Computed values

## yttrium triiodide, 2D form
LAK results
electron affinity (EA): 3.28 eV

## Mg2DyCr3S8 (space group R-3m)
DFT-PBE results
volume: 20.3 A^3/atom

## TiTaRu2 (space group P4/mmm)
DFT-PBE results
E_f: -0.55 eV/atom

## rhombohedral CuBa2O2Cl (space group R-3m)
PET-OMat-S (machine-learned potential) results
volume: 25.9 A^3/atom
experimental value: volume = 24.99 Å³/atom (diffraction)

## monoclinic SnGe2Si2 (space group Cm)
HSE03 results
computed electronic band gap: 0.64 eV

## trigonal Ga2InP2As (space group P3m1), 4 GPa
DFT (r2SCAN) results
(V − V0)/V0: -4.726 %

## tetragonal ZrHfSe4 (space group P-4m2)
DFT-PBE results
volume: 24.2 A^3/atom

## Mg3Zn4O7 (space group Cm), Cm order with 43% unlike pairs
DFT (r2SCAN) results
volume: 11.8 A^3/atom

## HfSiN2O (space group P21)
DFT-PBE results
average distance from the Hf site to its 4 nearest neighbors: 2.027 Å

## rhombohedral PbSnPBi (space group R3m)
DFT (LDA) results
E_f: 0.27 eV/atom

## triclinic Ga5In2As7 (space group P1), +1.2% (100) biaxial strain
DFT (r2SCAN) results
computed electronic band gap: 0.41 eV

## orthorhombic Zr2PbBaO6 (space group Pmm2)
MACE-MPA-0 (machine-learned potential) results
lowest optical phonon frequency at Γ (imaginary shown as negative): 40.98 cm⁻¹